Computed values

When unstrained GaN (P63mc) is measured, the volume is 11.52 Å³/atom (diffraction). r2SCAN gives B1 GaN (+1% uniaxial strain along [001]) a volume of 9 Å³ per atom.
Measurements on NbCo2 (Fd-3m) find a volume of 12.95 Å³/atom (diffraction). PET-OMat-S (machine-learned potential) predicts that orthorhombic NbCo$_2$ (Immm) has a volume of 13 Å³ per atom.
PBEsol predicts that tetragonal In$_2$BiSb (P$\bar{4}$m2) has a volume of 36 Å³ per atom.
Experimentally, unstrained NiSi (Pnma) has a volume of 12.09 Å³/atom (diffraction). r2SCAN+rVV10 predicts that MnP-type NiSi (-2% uniaxial strain along [001]) has a volume of 12 Å³ per atom.